Tersoff (force field) predicts that CSi3 (P-4m2) has an average volume per atom of 14 Å³/atom.
DFT-PBEsol predicts that Au2C (P42/mnm) has an average volume per atom of 15 Å³/atom.
DFT-PBE predicts that LuScO3 (P3m1) (+0.8% biaxial strain in the (0001) plane) has an average volume per atom of 12 Å³/atom.
PET-OMAD-S (machine-learned potential) gives α-diplatinum silicide (+1% biaxial strain in the (001) plane) an average volume per atom of 15 Å³/atom. In the lab, unstrained Pt2Si (I4/mmm) shows a volume of 15.49 Å³/atom (diffraction).
PET-OMAD-S (machine-learned potential) gives HfO2 (C2/m) (-1.6% biaxial strain in the (100) plane) an average volume per atom of 14 Å³/atom. In experiments on unstrained HfO2 (P21/c), the volume is 11.53 Å³/atom (diffraction).
DFT-PBE gives Sn4AuIn4Ni (C2) an average volume per atom of 25 Å³/atom.
MACE-MPA-0 (machine-learned potential) gives NbMoCN (R3m) an average volume per atom of 11 Å³/atom.
DFT-PBEsol gives Co3N4 (Fd-3m) an average volume per atom of 8 Å³/atom.
DFT-PBEsol predicts that wurtzite gallium antimonide (at 2 GPa) has an average volume per atom of 27 Å³/atom.
DFT-r2SCAN gives PtIn2 (I4/mcm) an average volume per atom of 20 Å³/atom. Measurements on PtIn2 (Fm-3m) find a volume of 21.37 Å³/atom (diffraction).
DFT-PBE gives PdLu4Ge8 (Pmm2) (at 2.5 GPa) an average volume per atom of 20 Å³/atom.
DFT (LDA) predicts that CaCu5-type Cu5Sr (P6/mmm) (-1% biaxial strain in the (0001) plane) has an average volume per atom of 15 Å³/atom. Measurements on unstrained Cu5Sr (P6/mmm) find a volume of 16.21 Å³/atom (diffraction).
WC gives SnHfO4 (P4/mmm) an average volume per atom of 11 Å³/atom.
PET-OMat-S (machine-learned potential) gives SnTi2BaO6 (P4/mmm) an average volume per atom of 13 Å³/atom.
DFT-PBE gives Al2InScN4 (Pm) an average volume per atom of 13 Å³/atom.
rev-vdW-DF2 predicts that SnPbSSe (Pm) (-3% biaxial strain in the (001) plane) has an average volume per atom of 26 Å³/atom.
DFT-r2SCAN predicts that cubic rubidium lead iodide has an average volume per atom of 51 Å³/atom.
DFT (LDA) predicts that GaAl5Sb6 (P3m1) has an average volume per atom of 28 Å³/atom.
PET-MAD-S 1.6 (machine-learned potential) predicts that PbZn2S2Se (P3m1) has an average volume per atom of 25 Å³/atom.
DFT-PBEsol gives NiCo6Cu (Pm) an average volume per atom of 10 Å³/atom.
PET-MAD-S 1.6 (machine-learned potential) predicts that PtTiSi2 (Pmn21) has an average volume per atom of 15 Å³/atom.
PBE+D3(BJ) gives HfSSe (Pm) (-1% biaxial strain in the (001) plane) an average volume per atom of 23 Å³/atom.
PET-OMat-S (machine-learned potential) predicts that PtNi (P-6m2) has an average volume per atom of 14 Å³/atom.
DFT-PBE predicts that cadmium aluminate (Pnma) has an average volume per atom of 11 Å³/atom.